First-principles data

Task: estimate the r²SCAN+rVV10 result for neutral V_Cd in Li3Cd6In3Te4Se8 (P-4) (Cd-rich).
Answer: E_f 3.5 eV

Task: estimate the HSE06 result for PX-phase PbTiO3.
Answer: calculated direct band gap 3.51 eV

Task: estimate the r²SCAN+rVV10 result for ordered GeTe0.5S0.5 (P21/c).
Answer: bulk modulus 26 GPa

Task: estimate the a learned potential, on a structure that the potential relaxed and DFT didn't result for Nd7Ni6In2Sn (Amm2).
Answer: mean atomic volume of the structure optimised with a machine-learned potential and not with DFT 22.05 A^3/atom, MLIP formation energy (MLIP-relaxed structure, no DFT relaxation) -0.492 eV per atom and energy relative to competing phases from a machine-learning potential, on a geometry optimized with the potential but not with DFT 31 meV/atom

Task: estimate the r²SCAN+U result for NiMnAl2O6 (R3).
Answer: shear modulus μ 135 GPa and Young modulus 339 GPa

Task: estimate the r²SCAN+rVV10 result for KIr4GaAl2Ge (P4/nmm).
Answer: shear modulus μ 43 GPa and Young modulus 104 GPa

Q: What does HSE06 give for Zn2TiON2 (P63mc)?
A: The magnetic moment per atom is 0.0 Bohr magnetons per atom.

Task: estimate the r²SCAN+rVV10 result for KRu4Ga2As2 (I4/mmm).
Answer: V/N 17 A^3/atom

Q: What does RPBE give for a FeAlCrO4(110) slab (P4122)?
A: The E_ads of CO (RPBE) is -0.44 eV.

Q: What does r2SCAN give for a Ti8N9(110) slab (I4/mmm)?
A: The workfunction is 3.4 eV.

Q: What does r2SCAN give for Pb2Sn5O14 (P42/mnm)?
A: The magnetic moment per atom is 0.0 Bohr magnetons per atom.

Task: estimate the r2SCAN result for BaSr8CaSi4Se8 (P21/m).
Answer: magnetic moment per atom 0.0 Bohr magnetons per atom

Task: estimate the the study of adsorption in HSE06+D4 (starting from r²SCAN's structures) result for a ZnBeTeSe(11-20) slab (R3m) (slab: large).
Answer: CO adsorption energy (HSE06+D4) -0.82 eV

Q: What does r2SCAN give for an Y7Ga16Bi(10-11) slab (P6/mmm) (same orientation, cut at a different position)?
A: The surface energy is 1.0 J/m2.

Task: estimate the r²SCAN+D4 result for TaBN (P-3m1).
Answer: V/N 11 A^3/atom

Task: estimate the r2SCAN result for BaSi2S5 (R-3c).
Answer: E_form -1.3 eV per atom

Q: What does r²SCAN with the RPA's correction give for neutral V_O in SiTeO5 (C2/c)?
A: The oxygen vacancy energy E_vac with the random-phase approximation (RPA) correction is 3.04 eV.

Task: estimate the r²SCANh result for SrZrN2 (R-3m).
Answer: E_form -1.6 eV per atom

Task: estimate the HSE06+D3 result for CaIn2S4 (R-3m).
Answer: magnetic moment per atom 0.0 Bohr magnetons per atom

Q: What does r²SCAN+U give for ZnV2TeO8 (P21/c)?
A: The shear modulus μ is 19 GPa and the Young modulus is 50 GPa.

Q: What does r2SCAN give for YRu2Ge2 (I4/mmm)?
A: The E_form is -0.7 eV per atom.

Task: estimate the r2SCAN result for Ni3GeN (Pm-3m).
Answer: shear modulus μ 44 GPa and Young modulus 122 GPa

Task: estimate the r²SCAN+rVV10 result for an AgI(01-11) slab (P-3m1).
Answer: surface energy 0.2 J/m2

Task: estimate the the study of adsorption in HSE06+D4 (starting from r²SCAN+rVV10's structures) result for a RbAuSe3(010) slab (C2/c).
Answer: HSE06+D4 adsorption energy of hydrogen 0.69 eV

Q: What does r2SCAN give for Sc3Zn3N (Fd-3m)?
A: The shear modulus μ is 84 GPa and the Young modulus is 202 GPa.

Task: estimate the GW (G₀W₀@r²SCAN) result for orthorhombic InS (Pnnm) (start: r²SCAN).
Answer: calculated bandgap 1.9 eV
Experiment gives InS (Pnnm) a band gap of 2.11 eV (orthorhombic, single crystal, 10 K, optical absorption).

Task: estimate the r²SCAN, without spin-orbit coupling, over all directions result for MgZnO2 (P4/nmm).
Answer: CBM effective mass 0.31 m_0

Q: What does r2SCAN give for a CsTh2Te3(0001) slab (P63/mmc)?
A: The surface energy is 0.3 J/m2.

Q: What does r2SCAN give for Ba2LaCu4Au (R-3m)?
A: The E_form is -0.3 eV per atom.

Task: estimate the r2SCAN result for Zr4BN (P4122).
Answer: E_form -0.9 eV per atom

Task: estimate the an estimate of Ce³⁺'s light (r²SCAN+U ΔSCF and a learned potential's force constants) result for Ba2Ca3Si2N6 (C2/m).
Answer: estimated Stokes shift of the Ce³⁺ emission 0.29 eV and est. emission FWHM per band (Ce³⁺ doublet, 300 K) 225 meV

Task: estimate the r²SCAN+U result for CaCu6HgW8O32 (C2).
Answer: V/N 11 A^3/atom